Compound; Space group; System; Method; Remark; Result; expt.
triclinic C₅₂H₄₆O₄; P1̄; under 4 GPa pressure; M06-2X; -; theoretical E_gap 4.69 eV; -
cubic Zr-Co compound ZrCo₅; F4̄3m; -; optB86b-vdW; -; ΔEf -0.15 eV per atom; -
monoclinic MgSnP₂O₈; C2/m; -; RPA@r2SCAN; -; ΔEf -2.42 eV per atom; -
CoPd; Pmma; +3% biaxial strain in the (001) plane; LDA; -; theoretical E_gap 0.00 eV; unstrained Pd0.5Co0.5 (alloy): band gap 0 eV (metallic, no gap)
MnFe3Pd3Ni; Pmm2; +0.8% biaxial strain in the (001) plane; PBEsol; doubtful: the average over energy may be far from the value at the Fermi level itself, and can even change the other way; DOS near EF (about ±0.2 eV) 0.697 states/eV per atom; -
triclinic sodium silver tantalum nitride NaAgTa₂N₄; P1; under 8 GPa pressure; r2SCAN; -; CBM effective mass 0.55 mₑ; -
monoclinic CuCoP₂O₇; C2; -; SevenNet-0 (machine-learned potential); -; volume per atom 11.2 A^3/atom; CuCoP2O7 (P1): volume 10.79 Å³/atom (293 K, diffraction)
TlNa4Cl5; Immm; -; PBEsol; -; theoretical E_gap 3.02 eV; -